{"compound": "Mn3FePb2F12", "space_group": "C2", "method": "PBE0", "theoretical energy gap [eV]": 4.00}
{"compound": "Ca3GeO", "space_group": "Imma", "system": "+1% uniaxial strain along [100]", "measured": "Ca3GeO (Imma): optical gap 0.8 eV (from a Tauc plot for a direct gap, at room temperature, by diffuse reflectance, on a pressed powder)", "method": "r2SCAN", "theoretical energy gap [eV]": 0.36}